Crystal; Symmetry; System; Functional; Remark; Ionization energy [eV]; expt.
WSSe; Cm; 2D slab, 1-layer-thick film; TPSS; -; 5.39; -
rhombohedral MoS2; -; 2D slab, 2-layer; HSE06@PBE; doubtful; 5.67; MoS2 (2H monolayer, P63/mmc): ionisation energy = 6.02 eV (monolayer, UPS)
Pb3SeTe2; P-3m1; (10-10) slab, film thickness 11.8 Å; PBE; -; 4.58; -
CuPt-ordered InGaAs2; R3m; (11-20) surface, 4.2 Å film; SCAN; -; 5.34; -
InSc2N3; P3m1; (11-20) slab, film thickness 3.4 Å; HSE06; -; 4.60; -
Ga2Al2P3Cl3; -; (100)-cut slab, slab thickness of about 10 Å, surface indexed in the ordered cell; HSE06@PBE; -; 5.96; -
AlCl3; -; 2D slab, +1% in-plane biaxial strain; LDA; -; 7.78; -
GaBi; -; (110)-cut slab, approx. thickness 9 Å, Sb instead of the outermost Bi; LDA; -; 4.63; -